First-principles data

Formula  Symmetry  Case  Functional  Result  measured
PbMo2O7  Cmc21  -  DFT (r2SCAN)  density 6.48 g/cm3; energy relative to the most stable decomposition products 138 meV per atom; cohesive energy per atom 5.27 eV atom⁻¹  -
La2CuRuO6  P-1  -  DFT (r2SCAN)  enthalpy of formation -2.38 eV atom⁻¹  -
Mn2Hf2Ta3O13  C2/m  -  DFT-PBE  enthalpy of formation -2.68 eV atom⁻¹  -
MgBe2F6  C2  -  r2SCAN0  net spin moment 0.00 μB per atom  -
Re5Os3Pd4  P3m1  -  DFT (r2SCAN)  density 18.34 g/cm3; energy relative to the most stable decomposition products 29 meV per atom; cohesive energy per atom 6.57 eV atom⁻¹; electronic density of states at the Fermi level N(EF) 0.85 per eV per atom  -
Ca2CdAs2  Cmc21  -  DFT (r2SCAN)  volume per atom 25.5 Å³/atom  volume 25.44 Å³/atom (296 K, diffraction)
Na3PO4 (sodium orthophosphate)  P-421c  -  hybrid DFT (HSE06)  calculated energy gap 6.14 eV  -
Cu3AsS4  Pmn21  -  DFT (r2SCAN)  density 4.52 g/cm3; cohesive energy per atom 3.58 eV atom⁻¹  density 4.5 g/cm³ (enargite)
VSbO3  Pnma  -  r2SCAN+U  maximum on-site magnetic moment 1.59 Bohr magnetons; Js 0.40 T; energy of the lowest non-ferromagnetic order relative to the ferromagnetic state 1 meV per magnetic atom  -
CsTlF4  P4/mmm  -  DFT-PBE  calculated direct gap Eg^dir 3.16 eV  -
paramontroseite vanadium(IV) oxide  -  -  DFT-PBE  enthalpy of formation -2.30 eV atom⁻¹  V2O4 (P21/c): formation enthalpy -342 kcal/mol (298 K)
CrFeCoSi  F-43m  -  DFT (r2SCAN)  density 7.50 g/cm3; energy relative to the most stable decomposition products 138 meV per atom; cohesive energy per atom 4.56 eV atom⁻¹; electronic density of states at the Fermi level N(EF) 0.47 per eV per atom  -
HgMo6S8  R-3  -  derived from a Pourbaix diagram (r2SCAN, with tabulated energies of ions and oxides)  highest energy above the Pourbaix hull per Mo atom at pH 0 for potentials from −0.2 to 0.2 V 0.61 eV  -
CuGa3As2Te2  P-4m2  -  hybrid DFT (HSE06)  calculated direct gap Eg^dir 0.93 eV  -
MnU2O6  C2/m  -  r2SCAN+U  maximum on-site magnetic moment 4.37 Bohr magnetons; Js 0.72 T; energy of the lowest non-ferromagnetic order relative to the ferromagnetic state 1 meV per magnetic atom  -
PbBiO2I  Cmcm  -  r2SCAN+rVV10  volume per atom 22.2 Å³/atom  -
NbSiSe  P4/nmm  -  r2SCAN+rVV10  volume per atom 18.4 Å³/atom  -
KTaO3  Fd-3m  -  DFT (r2SCAN)  density 6.02 g/cm3; energy relative to the most stable decomposition products 47 meV per atom; cohesive energy per atom 6.35 eV atom⁻¹  KTaO3 (cubic perovskite, Pm-3m): density 7.012 g/cm³
NiTcO3  R3c  transition: Néel  PBE force theorem  Curie–Weiss temperature from the magnetic force theorem -778 K; width of the magnon spectrum from force-theorem calculations 230 meV; spin-wave velocity c from force-theorem calculations 67.9 km s⁻¹  -
SrIr2SiAs  P4/nmm  -  DFT (r2SCAN)  compression modulus 95 GPa  -
RaF2 (radium difluoride)  P4/nmm  -  DFT (r2SCAN)  volume per atom 19.8 Å³/atom  RaF2 (Fm-3m): volume 21.65 Å³/atom (diffraction)
SBr2 (sulfur(II) bromide)  I41md  -  r2SCAN+rVV10  calculated direct gap Eg^dir 1.47 eV  -
CrO(SO4)  C2/c  -  r2SCAN+rVV10  enthalpy of formation -1.72 eV atom⁻¹  -
KCu3O2  C2/c  -  DFT (r2SCAN)  calculated energy gap 1.59 eV  -